Simulation summary

Q: What does LAK give for Ba₂Sb (No. 139) (-0.5% uniaxial deformation along [110]) (remark: doubtful)?
A: The density of states within about 0.2 eV of the Fermi level is 0.417 states/eV per atom.

Task: estimate the r²SCAN+SOC result for NbTa₂VC₂ (No. 6).
Answer: density of states within about 0.2 eV of the Fermi level 0.298 states/eV per atom

Task: estimate the r²SCAN result for A15 V₃Au (No. 223) (biaxial ε∥ = +0.8%, (110) plane).
Answer: density of states within about 0.2 eV of the Fermi level 1.629 states/eV per atom, energy relative to the unstrained cell 1.680 meV/atom and mean in-plane stress, positive in tension 2.389 GPa

Task: estimate the vdW-DF3-opt1 result for HfTaAg (No. 129).
Answer: density of states within about 0.2 eV of the Fermi level 0.851 states/eV per atom

Task: estimate the LDA result for Ti₃NbAl₂N₂ (No. 156).
Answer: density of states within about 0.2 eV of the Fermi level 0.469 states/eV per atom

Q: What does LAK give for TiAgZn (No. 187)?
A: The density of states within about 0.2 eV of the Fermi level is 0.722 states/eV per atom and the mean Fermi velocity is 3.300 10⁵ m/s.

Task: estimate the rVV10 result for HfZr₂Al (No. 123).
Answer: density of states within about 0.2 eV of the Fermi level 0.785 states/eV per atom

Task: estimate the GGA-PBEsol result for YMn₂Ga₂C (No. 123) (-3% [100] uniaxial strain, lateral dimensions fixed).
Answer: density of states within about 0.2 eV of the Fermi level 0.541 states/eV per atom, spin polarisation near the Fermi level -17.30 %, largest spin moment on one atom 0.974 μB, energy relative to the unstrained cell 15.21 meV/atom and uniaxial stress, positive in tension -12.42 GPa

Task: estimate the TPSS result for Ca3GaO (Pm-3m).
Answer: density of states within about 0.2 eV of the Fermi level 0.707 states/eV per atom

Task: estimate the LDA result for Nb (Im-3m) (+1% biaxial strain in the (001) plane).
Answer: density of states within about 0.2 eV of the Fermi level 1.518 states/eV per atom, mean Fermi velocity 5.608 10⁵ m/s, energy relative to the unstrained cell 2.643 meV/atom and mean in-plane stress, positive in tension 2.267 GPa

Q: What does SCAN give for Pt₅CdP (No. 123)?
A: The density of states within about 0.2 eV of the Fermi level is 0.389 states/eV per atom.

Q: What does r²SCAN give for Cr2InB (P63/mmc) (on the lattice of Cr2AlB)?
A: The density of states within about 0.2 eV of the Fermi level is 0.485 states/eV per atom, the spin polarisation near the Fermi level is 1.56 % and the largest spin moment on one atom is 0.602 μB.

Q: What does HSE give for CaZrIr₂Al (No. 119)?
A: The density of states within about 0.2 eV of the Fermi level is 0.371 states/eV per atom, the shear modulus (Hill average) is 32.48 GPa, the Young's modulus (Hill average) is 89.82 GPa, the elastic constant C11 is 147.6 GPa, the elastic constant C12 is 110.3 GPa and the elastic constant C13 is 108.6 GPa.

Task: estimate the r²SCAN+SOC result for Cs₂ZnF₅ (No. 123) (biaxial ε∥ = +1%, (001) plane) (remark: doubtful: the average over energy may be far from the value at the Fermi level itself, and can even change the other way).
Answer: density of states within about 0.2 eV of the Fermi level 0.873 states/eV per atom

Task: estimate the r²SCAN result for Zn₂Si (No. 225) (biaxial ε∥ = -1%, (001) plane).
Answer: density of states within about 0.2 eV of the Fermi level 0.191 states/eV per atom, mean Fermi velocity 10.12 10⁵ m/s, energy relative to the unstrained cell 0.630 meV/atom and mean in-plane stress, positive in tension -0.812 GPa

Task: estimate the LDA result for BaTi₂N₃ (No. 71) (same cell size and shape as CaTi₂N₃).
Answer: density of states within about 0.2 eV of the Fermi level 0.276 states/eV per atom

Q: What does LDA give for Ba2CrO4 (I4/mmm)?
A: The density of states within about 0.2 eV of the Fermi level is 0.453 states/eV per atom, the spin polarisation near the Fermi level is 91.98 % and the largest spin moment on one atom is 1.706 μB.

In experiments on Co4N (Pm-3m), the ordered moment is 1.43 μB (film, for Co, 300 K, XMCD).
Q: What does r²SCAN give for Co4N (Pm-3m) (+2% uniaxial strain along [111], other dimensions held)?
A: The density of states within about 0.2 eV of the Fermi level is 0.878 states/eV per atom, the spin polarisation near the Fermi level is -77.75 %, the largest spin moment on one atom is 2.108 μB, the energy relative to the unstrained cell is 2.643 meV/atom and the uniaxial stress, positive in tension is 5.162 GPa.

Task: estimate the HSEsol result for CuIn4 (Pm-3m) (remark: doubtful).
Answer: density of states within about 0.2 eV of the Fermi level 0.364 states/eV per atom

Q: What does PBEsol+SOC give for Y₃OsZn₂ (No. 123)?
A: The density of states within about 0.2 eV of the Fermi level is 0.827 states/eV per atom.

Q: What does HSE give for ZrTiCu (No. 129)?
A: The density of states within about 0.2 eV of the Fermi level is 0.435 states/eV per atom, the shear modulus (Hill average) is 54.09 GPa, the Young's modulus (Hill average) is 140.8 GPa, the elastic constant C11 is 187.6 GPa, the elastic constant C12 is 68.64 GPa and the elastic constant C13 is 95.15 GPa.

Task: estimate the r²SCAN+rVV10 result for YCuMnGe₂ (No. 119) (+1.5% uniaxial deformation along [110]).
Answer: density of states within about 0.2 eV of the Fermi level 0.400 states/eV per atom, spin polarisation near the Fermi level -35.71 %, largest spin moment on one atom 3.630 μB, energy relative to the unstrained cell 1.596 meV/atom and uniaxial stress, positive in tension 1.958 GPa

Task: estimate the LDA result for Ta₂Ga (No. 139).
Answer: density of states within about 0.2 eV of the Fermi level 0.811 states/eV per atom and mean Fermi velocity 3.177 10⁵ m/s

Task: estimate the r²SCAN result for HfTiC₂ (No. 123).
Answer: density of states within about 0.2 eV of the Fermi level 0.124 states/eV per atom

Q: What does r²SCAN+SOC give for RuPb (No. 221) (remark: doubtful)?
A: The density of states within about 0.2 eV of the Fermi level is 0.269 states/eV per atom.

Task: estimate the HSE result for Ti₃Mo₂Pt (No. 123).
Answer: density of states within about 0.2 eV of the Fermi level 0.814 states/eV per atom

Task: estimate the GGA-PBEsol result for WCo (Pmma) (+0.75% biaxial strain in the (001) plane).
Answer: density of states within about 0.2 eV of the Fermi level 0.875 states/eV per atom, mean Fermi velocity 3.694 10⁵ m/s, energy relative to the unstrained cell 2.477 meV/atom and mean in-plane stress, positive in tension 4.152 GPa

Q: What does TPSS give for PtRu₃ (No. 221) (same cell size and shape as PtCu₃)?
A: The density of states within about 0.2 eV of the Fermi level is 0.852 states/eV per atom and the mean Fermi velocity is 7.002 10⁵ m/s.

Q: What does LDA give for TiCu₂ (No. 191)?
A: The density of states within about 0.2 eV of the Fermi level is 0.705 states/eV per atom and the mean Fermi velocity is 4.123 10⁵ m/s.

Task: estimate the mBEEF result for NiAuBi3 (P21/m) (+4.5% shear strain between [010] and [001]).
Answer: density of states within about 0.2 eV of the Fermi level 0.433 states/eV per atom

Q: What does GGA-PBEsol give for Pd₃Cu (No. 25)?
A: The density of states within about 0.2 eV of the Fermi level is 1.452 states/eV per atom, the mean Fermi velocity is 2.363 10⁵ m/s, the shear modulus (Hill average) is 53.93 GPa, the Young's modulus (Hill average) is 148.0 GPa, the Drude plasma energy (mean over directions) is 4.697 eV and the resistivity times mean free path, ρλ (mean over directions) is 7.562 10⁻¹⁶ Ω m².

Task: estimate the BEEF-vdW result for Y₂ZnIn₃ (No. 8).
Answer: density of states within about 0.2 eV of the Fermi level 0.534 states/eV per atom